Calculated properties

PBEsol run on Fe6Co2MnNi in No. 99, P4mm atomic arrangement with 14% mixed pairs finished: a-axis lattice constant = 2.797 Å, c-axis length = 14.01 Å, density = 8.584 g/cc, avg. NN distance rNN = 2.417 Å
r2SCAN+D3(BJ)-ATM+SOC run on C5H5ClIN in No. 11 finished: volume per atom = 14.1 Å³ per atom; vs experiment: volume = 14.63 Å³/atom (295 K, diffraction)
r2SCAN run on MgCuZn2Se4 in No. 121 finished: volume per atom = 23.0 Å³ per atom
WC run on ScPt6Cd in No. 123 finished: average DOS within approximately ±0.2 eV of the Fermi level = 0.843 states/eV per atom
r2SCAN run on BaTi2HfO6 in No. 123 finished: formation energy per atom = -3.01 eV atom⁻¹
HSE06 run on zincblende magnesium selenide in No. 216, ε_biax = -3% in the (001) plane finished: energy at which optical absorption first reaches 10 per micrometre = 4.918 eV, optical reflectivity at a wavelength of 589 nm = 13.13 %, refractive index at 589 nm = 2.136, imaginary refractive index (589 nm) = 0.000, refractive index at 193 nm = 3.020, imaginary refractive index (193 nm) = 1.554; vs experiment: unstrained MgSe (phase not stated): refractive index = 2.42 (at 589 nm)
r2SCAN run on NiIr7 in No. 139 finished: bulk modulus B = 355 GPa
HSE06 run on CoCrSb in No. 62 (remark: doubtful: it relaxed to a cell whose proportions differ from the given one's by over 8%) finished: formation energy per atom = -0.05 eV atom⁻¹